Simulation summary

formula	symmetry	system	measured	method	result
tetragonal ordered Mg0.5Zn0.5Te	P-4m2	+1.5% biaxial strain in the (100) plane	-	PBEsol on HSE06 bands + spin-orbit coupling	electron mobility at 300 K (mean over directions) 574.9 cm²/(V s); electron mobility at 300 K (in the strained plane, on average) 583.5 cm²/(V s); electron mobility at 300 K (normal to the strained plane) 557.6 cm²/(V s); hole mobility at 300 K (mean over directions) 81.74 cm²/(V s); hole mobility at 300 K (in the strained plane, on average) 50.84 cm²/(V s); hole mobility at 300 K (normal to the strained plane) 143.6 cm²/(V s)
InGaZnO4	R3m	-	InGaZnO4 (amorphous): electron mobility = 2.5 cm²/(V s) (Hall mobility, low-quality film (low laser fluence), as deposited, 3-5e19 carriers per cm3), electron mobility = 10 cm²/(V s) (Hall mobility, low-quality film (low laser fluence), annealed at 400 C)	PBEsol on HSE06 bands + spin-orbit coupling	electron mobility at 300 K (mean over directions) 329.2 cm²/(V s); electron mobility at 300 K (in the basal plane) 348.4 cm²/(V s); electron mobility at 300 K (along c) 290.7 cm²/(V s); electron mobility at 300 K (in the strained plane, on average) 319.6 cm²/(V s); electron mobility at 300 K (normal to the strained plane) 348.4 cm²/(V s)
zincblende cadmium sulfide	-	-	electron mobility = 20 cm²/(V s) (sphalerite); CdS (hexagonal, P63mc): hole mobility = 50 cm²/(V s) (300 K, highest reported)	PBEsol on HSE06 bands + spin-orbit coupling	electron mobility at 300 K (mean over directions) 415.4 cm²/(V s); electron mobility at 300 K (along the stress) 415.4 cm²/(V s); electron mobility at 300 K (across the stress, on average) 415.4 cm²/(V s); hole mobility at 300 K (mean over directions) 29.71 cm²/(V s); hole mobility at 300 K (along the stress) 29.71 cm²/(V s); hole mobility at 300 K (across the stress, on average) 29.71 cm²/(V s)
MgZrIrIn	F-43m	-	-	PBEsol on HSE06 bands + spin-orbit coupling	electron mobility at 300 K (mean over directions) 42.95 cm²/(V s); electron mobility at 300 K (in the strained plane, on average) 42.95 cm²/(V s); electron mobility at 300 K (normal to the strained plane) 42.95 cm²/(V s); hole mobility at 300 K (mean over directions) 92.73 cm²/(V s); hole mobility at 300 K (in the strained plane, on average) 92.73 cm²/(V s); hole mobility at 300 K (normal to the strained plane) 92.73 cm²/(V s)
Al2CO	P-4m2	-	-	PBEsol on HSE06 bands + spin-orbit coupling	electron mobility at 300 K (mean over directions) 519.3 cm²/(V s); electron mobility at 300 K (in the basal plane) 317.2 cm²/(V s); electron mobility at 300 K (along c) 923.4 cm²/(V s); hole mobility at 300 K (mean over directions) 61.94 cm²/(V s); hole mobility at 300 K (in the basal plane) 87.30 cm²/(V s); hole mobility at 300 K (along c) 11.22 cm²/(V s)
w-BN	P63mc	-	BN (cubic, F-43m): electron mobility = 200 cm²/(V s) (300 K), hole mobility = 500 cm²/(V s) (300 K, p-type, acceptor concentration 5e18 cm-3); BN (zincblende, F-43m): electron mobility = 200 cm²/(V s) (n-type, highest achieved, donor density 6e16 cm-3)	PBEsol on HSE06 bands + spin-orbit coupling	electron mobility at 300 K (mean over directions) 2479 cm²/(V s); electron mobility at 300 K (in the basal plane) 2365 cm²/(V s); electron mobility at 300 K (along c) 2707 cm²/(V s); electron mobility at 300 K (along the stress) 2365 cm²/(V s); electron mobility at 300 K (across the stress, on average) 2536 cm²/(V s); hole mobility at 300 K (mean over directions) 493.0 cm²/(V s)
CuPt-ordered In0.5Al0.5P	-	-1% uniaxial strain along [0001]	In0.5Al0.5P (alloy, F-43m): electron mobility = 400 cm²/(V s) (1e+17 carriers per cm³, 300 K, n-type, Se-doped)	PBEsol on HSE06 bands + spin-orbit coupling	electron mobility at 300 K (mean over directions) 307.8 cm²/(V s); electron mobility at 300 K (along the stress) 327.1 cm²/(V s); electron mobility at 300 K (across the stress, on average) 298.1 cm²/(V s); hole mobility at 300 K (mean over directions) 167.5 cm²/(V s); hole mobility at 300 K (across the stress, on average) 219.4 cm²/(V s)
bct silicon	I4/mmm	-	Si (Fd-3m): electron mobility = 0.15 m²/(V s) (300 K, pure), hole mobility = 500 cm²/(V s) (295 K, drift mobility); Si (diamond structure, Fd-3m): hole mobility = 500 cm²/(V s) (293 K); Si (diamond, Fd-3m): electron mobility = 1300 cm²/(V s) (300 K, Hall mobility); Si (phase not stated): hole mobility = 480 cm²/(V s) (300 K, heavy holes)	PBEsol on HSE06 bands + spin-orbit coupling	electron mobility at 300 K (mean over directions) 1376 cm²/(V s); electron mobility at 300 K (in the basal plane) 1629 cm²/(V s); electron mobility at 300 K (along c) 871.9 cm²/(V s); hole mobility at 300 K (mean over directions) 808.4 cm²/(V s); hole mobility at 300 K (in the basal plane) 954.2 cm²/(V s); hole mobility at 300 K (along c) 516.8 cm²/(V s)
beta-gallium nitride	-	-1.5% uniaxial strain along [111]	GaN (zincblende, F-43m): hole mobility = 40 cm²/(V s) (8e+16 carriers per cm³, p-type, highest measured); unstrained GaN (β, F-43m): electron mobility = 760 cm²/(V s) (300 K)	PBEsol on HSE06 bands + spin-orbit coupling	electron mobility at 300 K (mean over directions) 2010 cm²/(V s); electron mobility at 300 K (along the stress) 1888 cm²/(V s); electron mobility at 300 K (across the stress, on average) 2071 cm²/(V s); hole mobility at 300 K (mean over directions) 157.2 cm²/(V s); hole mobility at 300 K (along the stress) 358.0 cm²/(V s); hole mobility at 300 K (across the stress, on average) 56.85 cm²/(V s)
tetragonal ordered Mg0.5Cd0.5Se	P-4m2	-3.6% biaxial strain in the (001) plane	-	PBEsol on HSE06 bands + spin-orbit coupling	electron mobility at 300 K (mean over directions) 390.9 cm²/(V s); electron mobility at 300 K (in the strained plane, on average) 389.9 cm²/(V s); electron mobility at 300 K (normal to the strained plane) 393.0 cm²/(V s); hole mobility at 300 K (mean over directions) 44.73 cm²/(V s); hole mobility at 300 K (in the strained plane, on average) 51.45 cm²/(V s); hole mobility at 300 K (normal to the strained plane) 31.30 cm²/(V s)
half-Heusler ZrRhSb	-	-	-	PBEsol on HSE06 bands + spin-orbit coupling	electron mobility at 300 K (mean over directions) 31.03 cm²/(V s); electron mobility at 300 K (in the strained plane, on average) 31.03 cm²/(V s); electron mobility at 300 K (normal to the strained plane) 31.03 cm²/(V s); hole mobility at 300 K (mean over directions) 150.9 cm²/(V s); hole mobility at 300 K (in the strained plane, on average) 150.9 cm²/(V s); hole mobility at 300 K (normal to the strained plane) 150.9 cm²/(V s)
trigonal zinc hafnium nitride ZnHfN2	P3m1	+4.5% uniaxial strain along [0001]	-	PBEsol on HSE06 bands + spin-orbit coupling	electron mobility at 300 K (mean over directions) 19.17 cm²/(V s); electron mobility at 300 K (along the stress) 12.48 cm²/(V s); electron mobility at 300 K (across the stress, on average) 22.51 cm²/(V s); hole mobility at 300 K (mean over directions) 105.2 cm²/(V s); hole mobility at 300 K (along the stress) 46.92 cm²/(V s); hole mobility at 300 K (across the stress, on average) 134.4 cm²/(V s)